Simulation summary

LiAuH₂ [R3̄m, #166] was studied in r2SCAN, where its ΔE_f equals -0.28 eV atom⁻¹. Eu2Mg2SiGe [Pmc21] was studied in HSE06, where its DOS within ~0.4 eV of E_F equals 0.091 states/eV per atom, its spin polarization around the Fermi energy equals 68.82 % and its largest on-site spin moment equals 6.978 μ_B. Within PET-OMat-S (machine-learned potential), Na₂HgSiSeTe₃ [Cm, #8] is found to have a cell volume per atom of 32.3 Å3/atom. CsN3 [P4/mmm] was studied in SevenNet-l3i5+D3(BJ) (machine-learned potential), where its ΔE_f equals -0.28 eV atom⁻¹. As measured, CsN3 (I4/mcm) has a formation enthalpy of -19.66 kJ/mol (298.15 K, National Bureau of Standards evaluation of thermochemical measurements).